DFT results

* VSeTe, sheet, -1% biaxial strain in its plane: AM05 largest spin moment on one atom 1.176 μB
* monoclinic F14Na2NiV2 (space group C2/m): PBE+U largest spin moment on one atom 1.840 μB
* rhombohedral Bi2FeO6Y (space group R3), cell parameters taken from LaBi2FeO6: rSCAN largest spin moment on one atom 4.086 μB
* orthorhombic Ga9Gd2Rh3 (space group Cmcm): PBE+U largest spin moment on one atom 6.920 μB
* monoclinic O4RuTa (space group P21/c): GGA-PBE largest spin moment on one atom 0.755 μB
* monoclinic MnO10V4 (space group C2/m): PBE+U largest spin moment on one atom 4.600 μB
* corundum O3V2 (space group R-3c), biaxially strained by -2% in the (10-10) plane: GGA-PBEsol largest spin moment on one atom 0.999 μB, energy relative to the unstrained cell 9.804 meV/atom, mean in-plane stress, positive in tension -7.665 GPa [experimental value: unstrained O3V2 (R-3c): ordered moment = 1.2 μB (for V)]
* cubic F6FeKTl2 (space group Fm-3m): r²SCAN largest spin moment on one atom 4.280 μB
* triclinic MnNaO2 (space group P-1), ε_[001] = +0.5%, uniaxial: r²SCAN largest spin moment on one atom 3.220 μB [experimental value: unstrained MnNaO2 (P-1): ordered moment = 2.92 μB (for Mn, neutron powder diffraction)]
* FeHf2NbO8 (space group Cmm2): WC largest spin moment on one atom 3.956 μB
* Mn2SSe (space group R-3m), +4.5% biaxial strain in the (0001) plane, other dimensions held: r²SCAN largest spin moment on one atom 4.415 μB, energy relative to the unstrained cell 38.61 meV/atom, mean in-plane stress, positive in tension 6.992 GPa
* cubic Al4CuMgO8 (space group F-43m), uniaxial [001] strain of +2%, laterally clamped: GGA-PBEsol largest spin moment on one atom 0.606 μB, energy relative to the unstrained cell 2.591 meV/atom, uniaxial stress, positive in tension 4.908 GPa
* orthorhombic CoMnZn12 (space group Cmmm): GGA-PBE largest spin moment on one atom 2.960 μB
* rhombohedral CdCs4F12Ni3 (space group R-3m), +3.6% (0001) biaxial strain, out-of-plane dimension fixed: GGA-PBEsol largest spin moment on one atom 1.675 μB, energy relative to the unstrained cell 11.79 meV/atom, mean in-plane stress, positive in tension 3.368 GPa
* Na8Ag6Mn2O9 (space group P-3): PBE+U largest spin moment on one atom 4.490 μB
* monoclinic K4Ni2O6V (space group C2/m): r²SCAN largest spin moment on one atom 0.820 μB
* MoReS2Se2 (space group P3m1): HSE (remark: doubtful) largest spin moment on one atom 0.858 μB
* trigonal CdCuF6Ni (space group P-31c): PBE+U largest spin moment on one atom 1.840 μB
* triclinic Ni2O3Rb (space group P-1): PBE+U largest spin moment on one atom 1.730 μB
* trigonal FeO8RbW2 (space group P-3m1): PBE+U largest spin moment on one atom 4.370 μB
* rhombohedral CrF3 (space group R-3c), spins antiparallel between neighbouring (0001) planes: GGA-PBEsol largest spin moment on one atom 2.631 μB, energy relative to the ferromagnetic start -7.02 meV per Cr atom [experimental value: CrF3 (R-3c): ordered moment = 3 μB (for Cr, 4.2 K)]
* BaMnO3 (space group P63cm), +1% uniaxial strain along [0001], other dimensions held: GGA-PBEsol largest spin moment on one atom 2.713 μB, energy relative to the unstrained cell 0.731 meV/atom, uniaxial stress, positive in tension 2.067 GPa [experimental value: BaMnO3 (P63cm): ordered moment = 1.31 μB (for Mn, at 1.7 K, by neutron diffraction, on a powder)]
* rhombohedral MnO3Zr (space group R3c), biaxially strained by -3% in the (0001) plane: GGA-PBE largest spin moment on one atom 4.279 μB, energy relative to the unstrained cell 19.80 meV/atom, mean in-plane stress, positive in tension -8.357 GPa
* tetragonal Ba2O6RuSn (space group P4/mmm): DFT-LDA (remark: doubtful) largest spin moment on one atom 0.009 μB